Simulation summary

| Formula | Space group | System | Functional | Remark | Result | lab value |
|---|---|---|---|---|---|---|
| T′-phase CuNd2O4 | - | - | r2SCAN+U | in its own antiferromagnetic order; 4f moments left out | magnetic moment 0.00 μB/atom | - |
| Re2P | No. 62 | - | r2SCAN+D4 | - | isotropic shear modulus 200 GPa; isotropic Young's modulus 498 GPa; isotropic Poisson's ratio 0.243; elastic constant C11 686 GPa; elastic constant C12 219 GPa; elastic constant C13 208 GPa | - |
| MnSO4 | No. 63 | - | BEEF-vdW | - | formation energy -1.47 eV/atom | formation enthalpy = -1065.3 kJ/mol (298 K) |
| Pt3Tm | No. 221 | - | BLYP | - | volume 18.1 Å³/atom | volume = 16.48 Å³/atom (diffraction) |
| alpha-ZrSi | No. 62 | - | r2SCAN+D4 | - | formation energy -1.00 eV/atom | formation enthalpy = -37 kcal/mol (FeB type, 298 K) |
| BiSeI | Pnma | on the r2SCAN+rVV10 structure | DD-RSH-CAM with spin-orbit coupling | - | calculated band gap 1.61 eV | optical gap = 1.28 eV (optical absorption) |
| Nb3LiO8 | No. 14 | - | B3LYP | - | calculated band gap 4.96 eV | band gap = 3.76 eV (powder, diffuse reflectance) |
| L12 Al3Sc | - | - | PBEsol | - | formation energy -0.47 eV/atom | formation enthalpy = -174 kJ/mol (L12 ordered cubic, 300 K) |
| GdFeO3 | Pnma | - | vdW-DF3-opt2 | - | isotropic shear modulus 72.0 GPa; isotropic Young's modulus 190 GPa; isotropic Poisson's ratio 0.319; elastic constant C11 264 GPa; elastic constant C12 144 GPa; elastic constant C13 135 GPa | - |
| Ta2Tl4S11 | No. 2 | structure from r2SCAN with the rVV10 vdW correction | GLLB-SC | - | calculated least direct gap 2.41 eV | - |
| rock-salt KBr | Fm-3m | - | r2SCAN+rVV10, Reuss's bound at 300 K | - | bulk modulus 15 GPa | bulk modulus = 15 GPa |
| Pd2HfIn | Fm-3m | - | B3LYP | - | lattice constant a 6.644 Å | a = 6.53 Å (polycrystal, powder XRD) |
| CdCl2-type NiCl2 | No. 166 | structure from r2SCAN with the rVV10 vdW correction | HSE06 | on the structure from r²SCAN+rVV10 | electronic permittivity 3.61 | - |
| alpha-MnAs | - | - | r²SCAN | - | magnetic moment 1.83 μB/atom | saturation moment per atom = 1.7 μB (hexagonal NiAs-type, single crystal, 0 K, magnetization) |
| TaCaO2N | No. 26 | - | revPBE | - | lattice constant a 7.880 Å; lattice constant b 5.643 Å; lattice constant c 5.764 Å | - |
| Sb2O3 | Fd-3m | - | MS2 | - | lattice constant a 11.200 Å | a = 11.152 Å (senarmontite, cubic, 299 K) |